Q: What does r2SCAN+rVV10, averaged at 300 K give for indium monotelluride (InTe) (C2/m)?
A: The ⟨mh*⟩ is 0.31 m0.
Experimentally, InTe (tetragonal, I4/mcm) has a hole mass of 0.26 m_e.

Q: What does a fit to the RPA's screening (on r2SCAN's bands) give for Sb3AsO6 (P-1)?
A: The range-separation parameter is 1.29 Å⁻¹.

Q: What does r2SCAN+rVV10 give for La3Si3Cl2 (C2/m)?
A: The formation energy from the elements is -1.54 eV atom⁻¹.

Q: What does r²SCAN give for Si8BAs (P1)?
A: The volume per atom is 18.6 Å³/atom.

Q: What does r²SCAN give for calcite-type indium borate?
A: The lightest principal electron mass is 0.39 m0, the heaviest principal electron mass is 0.64 m0, the electron density-of-states effective mass is 0.45 m0, the vertical energy gap from the conduction band edge to the next band up is 3.54 eV, the smallest vertical gap to the next band up among states near the conduction band edge is 3.37 eV and the hole effective mass in the lightest direction is 1.41 m0.

Task: estimate the r²SCAN result for RbLaTiO4 (P4/nmm).
Answer: formation energy from the elements -3.23 eV atom⁻¹

Q: What does r²SCAN give for Ni2InSb (P-6m2)?
A: The formation energy from the elements is -0.21 eV atom⁻¹.

Task: estimate the r2SCAN, from the optical spectrum result for PbNbS2 (P63/mmc).
Answer: free-carrier plasma energy 3.80 eV

Task: estimate the r²SCAN result for Pb2SbTe (P4/mmm).
Answer: volume per atom 33.2 Å³/atom

Q: What does HSE06, on the structure from r2SCAN give for vanadium pentoxide (V2O5) (P4/n)?
A: The ion-clamped dielectric constant from the HSE06 hybrid functional is 4.89.
As measured, V2O5 (Pmmn) has an electronic permittivity of 4.

Q: What does HSE06 give for Sr2AlAsO6 (Fm-3m)?
A: The volume per atom is 10.7 Å³/atom.

Task: estimate the HSE06 result for wurtzite BP (P63mc).
Answer: net magnetization 0.00 μB per atom

Q: What does HSE06 give for GeSi2N4 (Fd-3m)?
A: The volume per atom is 8.7 Å³/atom.

Task: estimate the r²SCAN result for NaCaF3 (R3c).
Answer: electronic dielectric constant 1.95

Task: estimate the r²SCAN result for Cs3Na2TaO5 (Cc).
Answer: volume per atom 20.9 Å³/atom

Task: estimate the r²SCAN result for cementite-type Pd3P.
Answer: majority-minus-minority spin polarisation of the current 0.0 %, lowest Drude plasma frequency in any crystal direction 3.61 eV, maximum plasma frequency over all directions 3.89 eV, ρλ product 18.1 10⁻¹⁶ Ω m², resistivity–mean free path product along the most favorable axis 17.3 10⁻¹⁶ Ω m² and resistivity scaling figure of merit ρ0 × λ (worst axis) 19.9 10⁻¹⁶ Ω m²

Q: What does r²SCAN give for LiCa2SiN3 (C2/c)?
A: The electronic dielectric constant is 4.77, the minimum optical phonon frequency at q = 0 is 63 cm-1, the highest Γ-point phonon frequency including LO–TO splitting is 980 cm-1 and the mean polar phonon frequency is 160 cm-1.

Q: What does r2SCAN with the coupling to phonons give for calcium monohydride (CaH) (P4/nmm)?
A: The r2SCAN Sommerfeld coefficient is 2.46 mJ/(mol K²).

Q: What does r²SCAN give for K2Hg6S7 (P-421m)?
A: The net magnetization is 0.00 μB per atom.

Task: estimate the r²SCAN result for Rb4Ta3SbO12 (C2) (remark: without LO-TO splitting).
Answer: ω_max(Γ) 877 cm-1

Task: estimate the PBEsol, Reuss's bound at 300 K result for titanium tin carbide MAX phase (P63/mmc).
Answer: bulk modulus in the Reuss approximation at 300 K calculated with the PBEsol functional 141.1 GPa
In experiments on Ti2SnC (P63/mmc), the bulk modulus is 152 GPa (211 MAX phase, hexagonal, powder, 300 K, high-pressure synchrotron XRD in DAC).

Q: What does PBEsol give for NaCo(CO3)2 (R-3) (compare: mixture)?
A: The PBEsol band gap is 1.32 eV.

Task: estimate the r2SCAN's bands with HSE06's correction to the gap (with spin-orbit coupling) result for rutile SnO2 (P42/mnm) (temperature: 600, doping: 20).
Answer: computed band gap with SOC (negative for band overlap) 2.93 eV

Task: estimate the rev-vdW-DF2 result for KAsS2 (Cc).
Answer: formation energy from the elements -0.69 eV atom⁻¹

Task: estimate the r²SCAN result for Sr2NbSbO6 (R-3).
Answer: volume per atom 14.3 Å³/atom

Task: estimate the r2SCAN+rVV10 result for AuSbAs (P213).
Answer: calculated density 9.69 g cm⁻³, energy above the lowest-energy combination of other phases 15 meV per atom, cohesive energy per atom 3.25 eV atom⁻¹ and density of states at the Fermi level 0.44 per eV per atom

Q: What does r²SCAN give for Li3IBr2 (Cmc21)?
A: The electronic dielectric constant is 2.81, the minimum optical phonon frequency at q = 0 is 40 cm-1, the highest Γ-point phonon frequency including LO–TO splitting is 362 cm-1 and the mean polar phonon frequency is 265 cm-1.

Task: estimate the the learned potential PET-OMATPES, at its own relaxed structure and not DFT's result for CoAl2 (Fm-3m).
Answer: equilibrium volume predicted by a machine-learned interatomic potential 14.75 Å³/atom, formation energy from a machine learning potential at its own optimized geometries -0.230 eV atom⁻¹ and ΔE_MLIP vs. competing phases (all phases MLIP-relaxed) 225 meV per atom

Q: What does r²SCAN give for NaAsS2 (C2/c)?
A: The electronic dielectric constant is 6.48, the minimum optical phonon frequency at q = 0 is 39 cm-1, the highest Γ-point phonon frequency including LO–TO splitting is 385 cm-1 and the mean polar phonon frequency is 41 cm-1.

Q: What does r²SCAN give for Y4Pb3Si (Amm2)?
A: The formation energy from the elements is -0.68 eV atom⁻¹.

Q: What does time-dependent LDA give for Li2SeCl6 (P-31m)?
A: The main EELS peak energy (TDDFT) is 22.6 eV.

Q: What does r2SCAN+rVV10 give for Ho2Sb5 (P21/m)?
A: The calculated density is 7.99 g cm⁻³, the energy above the lowest-energy combination of other phases is 26 meV per atom and the density of states at the Fermi level is 0.25 per eV per atom.